Crystal, Symmetry, Case, Method, Remark, Highest zone-center phonon [cm-1], observed
layered LiCoO2, "R-3m, No. 166", +3.6% strain applied along the [1-100] axis, r²SCAN, without LO-TO splitting, 599, "unstrained LiCoO2 (rhombohedral layered, R-3m): highest zone-centre phonon = 595 cm⁻¹ (Raman spectroscopy)"
FeGa2Al6, P-62m, -, HSE06, without LO-TO splitting, 321, -
Cr2Ga, "I4/mmm, No. 139", -, PET-OMat-S (machine-learned potential), without LO-TO splitting, 305, -
Cu2HgPbS4, "I-42m, No. 121", "(001) biaxial strain, ε = -1%", HSE06, without LO-TO splitting, 320, -